WC gives C15 ZrCo2 (space group Fd-3m) a density of states within about 0.2 eV of the Fermi level of 1.306 states/eV per atom and a largest spin moment on one atom of 0.000 μB.

DFT-PBEsol gives wurtzite gallium phosphide (space group P63mc) a computed smallest direct gap of 1.298 eV. When GaP (P63mc) is measured, the band gap is 2.19 eV (nanostructure, film, 10 K, photoluminescence excitation).

SCAN gives AgAlTe2 (space group I-42d) a mean electron mass of 0.12 electron masses.

DFT-PBE predicts that B19 TiPd (space group Pmma) (+3% uniaxial strain along [010]) (remark: without LO-TO splitting) has a top optical phonon of 224 cm⁻¹.

DFT-PBEsol predicts that rock-salt potassium fluoride (ε_[111] = +1.5%, uniaxial) has a volume of 18.8 Å³ per atom. Measurements on unstrained KF (Fm-3m) find a volume of 19.11 Å³/atom (diffraction).

DFT (LDA) predicts that Li3P (space group P6/mmm) (remark: without LO-TO splitting) has a top optical phonon of 564 cm⁻¹.

GLLB-SC predicts that monoclinic Ge1 O6 Si2 (space group C2) (ε_[100] = -1.5%, uniaxial) (remark: doubtful) has a hole mass (harmonic mean over directions) of 4.631 m_e.

PBE+D3(BJ) gives monoclinic InGaAlP3 (indium gallium aluminum phosphide) (space group Cm) (ε_[010] = -1%, uniaxial) a hole mass (harmonic mean over directions) of 0.251 m_e.

DFT-PBE gives tetragonal manganese gallium selenide (space group I-42m) (under biaxial strain of -2.4% in the (001) plane, other dimensions fixed) a largest spin moment on one atom of 4.046 μB, an energy relative to the unstrained cell of 9.908 meV/atom and a mean in-plane stress, positive in tension of -2.506 GPa. Measurements on unstrained MnGa2Se4 (I-4) find an ordered moment of 4.8 μB (for Mn, neutron powder diffraction at 4.2 and 3 K).

r2SCAN+rVV10 predicts that rhombohedral zirconium monobromide (space group R-3m) (+1.6% equibiaxial strain in (0001)) (remark: doubtful) has a density of states within about 0.2 eV of the Fermi level of 0.152 states/eV per atom.

MS2 gives tetragonal Bi1 Li2 Pb1 Sb1 (space group P4mm) a computed band gap of 0.00 eV.

AM05 predicts that HfTiN2 (space group P-6m2) has a density of states within about 0.2 eV of the Fermi level of 0.283 states/eV per atom.

DFT-PBEsol gives Cd3HgS2Se2 (space group Pmm2) an energy of formation of -0.50 eV per atom.

HSE06@PBE gives orthorhombic MgHf2O5 (magnesium hafnium oxide) (space group Cmcm) (at p = 2.5 GPa) a computed band gap of 6.60 eV.

MACE-MPA-0 (machine-learned potential) gives a two-dimensional (2D) nanosheet of boron nitride (+1.5% equibiaxial in-plane strain) a lowest optical phonon at the zone centre (negative if imaginary) of 541.2 cm⁻¹.

MACE-MPA-0 (machine-learned potential) predicts that orthorhombic intermetallic Fe2CoPd (space group Pmmm) has an energy of formation of 0.01 eV per atom.